First-principles data

AlAuCu₂ in P4/nmm was studied in DFT-r2SCAN, where its magnetic moment per atom equals 0.0 Bohr magnetons per atom.
Pd₄Y₅ in Cmcm was studied in DFT-r2SCAN, where its ρ equals 6.59 g/cm³, its E_coh per atom equals 4.89 eV/atom and its DOS(E_F) equals 0.72 per eV per atom.
Within DFT-PBE, O₄RuV in Cmmm is found to have a ΔE_f of -1.7 eV/atom.
bismuth zinc titanate (Bi₂ZnTiO₆) in Pm was studied in r²SCAN+rVV10, where its magnetic moment per atom equals 0.0 Bohr magnetons per atom.
Within DFT-r2SCAN, CuFe₅S₈ in C2 is found to have a calculated lowest direct bandgap of 0.28 eV.
Within DFT-r2SCAN, Eu₄PdPt₃ in Pm is found to have a ΔE_f of -1.0 eV/atom.
AgH₂Zr₂ in I4/mmm was studied in rev-vdW-DF2, where its atomic volume equals 13 Å^3/atom.
niobium oxytrichloride (NbOCl₃) in P4̄2₁m was studied in r²SCAN+rVV10, where its magnetic moment per atom equals 0.0 Bohr magnetons per atom.
I₂Se₂TiV in Imm2 was studied in r²SCAN+rVV10, where its ρ equals 5.35 g/cm³, its energy above the convex hull of competing phases equals 15 meV/atom and its E_coh per atom equals 4.09 eV/atom.
CI₂Lu₂ in Ibam was studied in r²SCAN+rVV10, where its ΔE_f equals -0.9 eV/atom.
CoTeO4 in P21/c was studied in r²SCAN+U, where its magnetic moment per atom equals 0.0 Bohr magnetons per atom.
Within DFT-PBE, Be₅N₂Ni₂ in Immm is found to have a bulk modulus K of 154 GPa.
Ba₄Cu₃O₈Tl in P4/mnc was studied in DFT-r2SCAN, where its magnetic moment per atom equals 0.0 Bohr magnetons per atom.
CoFe₃O₆ in C2 was studied in r²SCAN+U, where its ΔE_f equals -1.5 eV/atom.
AuLiMgSn in F4̄3m was studied in DFT-r2SCAN, where its ρ equals 7.92 g/cm³, its energy above the convex hull of competing phases equals 72 meV/atom, its E_coh per atom equals 2.91 eV/atom and its DOS(E_F) equals 0.13 per eV per atom.
Within DFT-HSE06, Cl₄Rb₄SeSn in C2/m is found to have a calculated lowest direct bandgap of 2.53 eV.
Within DFT-r2SCAN, La₄Mg₂PdZn₃ in Immm is found to have a magnetic moment per atom of 0.0 Bohr magnetons per atom.
Within DFT-r2SCAN, NaBaN in P4/nmm is found to have a magnetic moment per atom of 0.0 Bohr magnetons per atom.
Within a study of an altermagnet's splitting in HSE06 (with r²SCAN+rVV10's k-mesh correction), AlRuO4 in I41md is found to have an average altermagnetic splitting ⟨ΔE⟩ from HSE06 of 0.155 eV.
Within DFT-r2SCAN, FeNiPdPt in Pmmm is found to have an atomic volume of 13 Å^3/atom.
Within r²SCAN+U+rVV10, F₉Mn₂Rb₃ in C2 is found to have an atomic volume of 16 Å^3/atom.
Within DFT-r2SCAN, Sn₃Ti₂Zr₃ in P6₃/mcm is found to have a calculated bandgap energy of 0.0 eV.
β-Li3PO4 in Pmn21 was studied in DFT-r2SCAN, where its electronic dielectric permittivity ε_el (r2SCAN meta-GGA) equals 2.44.
Experimentally, AlO4W (C2/m) has a volume of 9.78 Å³/atom (diffraction). Within r²SCANh, AlO₄W in C2/m is found to have an atomic volume of 10 Å^3/atom.
Bi₆KPr in Fm3̄m was studied in DFT-r2SCAN, where its atomic volume equals 31 Å^3/atom.
AuCaSi in Imm2 was studied in DFT-PBE, where its ρ equals 7.20 g/cm³, its energy above the convex hull of competing phases equals -14 meV/atom, its E_coh per atom equals 3.86 eV/atom and its DOS(E_F) equals 0.31 per eV per atom.
Within DFT-r2SCAN, CNbTi₂ in P6₃/mmc is found to have a magnetic moment per atom of 0.0 Bohr magnetons per atom.
Within DFT-r2SCAN, CrO₂Rb in R3̄m is found to have an atomic volume of 13 Å^3/atom.
Experiment gives PbCl2 (C23, Pnma) a formation enthalpy of -359.4 kJ/mol (298.15 K). lead chloride (PbCl₂) in Pca2₁ was studied in r²SCAN+rVV10, where its ΔE_f equals -1.4 eV/atom.
Within r²SCAN+rVV10, F₇TlW in R3 is found to have an atomic volume of 14 Å^3/atom.
Au₃Cs₄I₁₃ in Im3̄ (element: Cs) was studied in PBEsol, harmonic, where its PBEsol frequency of the lowest zone-center optical mode (imaginary given as negative) equals 11 1/cm, its PBEsol wavenumber of the highest mode at q = 0 with no LO-TO correction equals 184 1/cm, its minimum phonon wavenumber over wave vectors that double the unit cell (DFT-PBEsol, negative when imaginary) equals 12 1/cm, its PBEsol minimum phonon frequency ω_min (negative if imaginary, otherwise set to 0) equals 0 1/cm, its maximum phonon frequency (PBEsol) equals 184 1/cm and its PBEsol mean phonon frequency ⟨ω⟩ equals 62 1/cm.
In₂P₃RbZn in P4₂/mmc was studied in DFT-r2SCAN, where its ρ equals 4.31 g/cm³, its energy above the convex hull of competing phases equals 33 meV/atom and its E_coh per atom equals 2.87 eV/atom.